Computed values

Within r2SCAN+D4, Ge is found to have a theoretical band gap of 0.5 eV.
Within B3LYP, Ba2 Cl2 Cu3 O4 in #139 is found to have a formation energy of -1.8 eV/atom.
Within vdW-DF3-opt2, tetragonal TlSe in #140 is found to have a formation energy of -0.3 eV/atom. When it is measured, the formation enthalpy is -61.3 kJ/mol (298 K).
B1 Na1 O2 in #167 was studied in revPBE+D3, where its volume equals 11 Å³/atom. Measurements on B1 Na1 O2 (R-3c) find a volume of 11.08 Å³/atom (diffraction).
Ba1 Eu2 O5 Zn1 in #62 was studied in DFT (r2SCAN), where its spin moment of Eu equals 5.98 μB.
Mg3 Sb2 in #164 (based on the r²SCAN-rVV10 crystal structure) was studied in B3LYP, where its theoretical least direct gap equals 2.25 eV.
α-WCl6 was studied in HSE06+D3, where its theoretical least direct gap equals 2.68 eV.
defect chalcopyrite ZnGa2Se4 in I-4 was studied in optB86b-vdW, where its formation energy equals -0.6 eV/atom.
Within PBE+D3, rock salt KBr is found to have a TO phonon at Γ of 117 cm⁻¹. When it is measured, the zone-centre TO phonon is 116 cm⁻¹ (single crystal).
Hg1 O4 S1 in #31 (at the r2SCAN geometry) was studied in RPA, where its formation energy equals -1.1 eV/atom. Experimentally, it has a formation enthalpy of -707.5 kJ/mol (298 K).
Within DFT-PBEsol, Mn1 P1 Se3 in #148 is found to have a volume of 23 Å³/atom.
Ba3 Mg1 O9 Ta2 in #164 was studied in SCAN, where its formation energy equals -3.3 eV/atom.